First-principles data

zinc orthosilicate in R-3 by revTPSS -> V/N 12.7 Å³ per atom; vs experiment: volume = 12.42 Å³/atom (diffraction)
wurtzite magnesium telluride in P63mc by RPBE -> V/N 35.7 Å³ per atom; vs experiment: volume = 33.00 Å³/atom (diffraction)
jamesonite Pb4FeSb6S14 by optB86b-vdW -> V/N 23.3 Å³ per atom; vs experiment: volume = 23.81 Å³/atom (diffraction)
Tl2TeBr6 in P4/mnc by PBE -> V/N 36.2 Å³ per atom; vs experiment: volume = 33.10 Å³/atom (diffraction)
manganous sulfate in Cmcm by B3LYP -> V/N 12.6 Å³ per atom; vs experiment: volume = 12.09 Å³/atom (diffraction)
zirconium disilicide in Cmcm by PET-MAD (a learned potential that was trained on r2SCAN), at its own relaxed structure and not DFT's -> V/N 16.7 Å³ per atom; vs experiment: volume = 16.71 Å³/atom (diffraction)
orthorhombic VIr by MS2 -> V/N 13.5 Å³ per atom; vs experiment: volume = 13.67 Å³/atom (diffraction)
Ag7PbP3S12 in P21/c by PBEsol -> V/N 20.8 Å³ per atom; vs experiment: volume = 21.37 Å³/atom (293 K, diffraction)
beryllium hexaaluminate in P21/c by LDA -> V/N 8.5 Å³ per atom
rock-salt rubidium chloride by PBE -> V/N 37.6 Å³ per atom; vs experiment: volume = 35.60 Å³/atom (diffraction)
NaCl-type thorium monosulphide by r2SCAN-L -> V/N 23.5 Å³ per atom; vs experiment: volume = 22.93 Å³/atom (diffraction)
stibnite diantimony trisulfide by vdW-DF-cx -> V/N 23.7 Å³ per atom; vs experiment: volume = 24.25 Å³/atom (diffraction)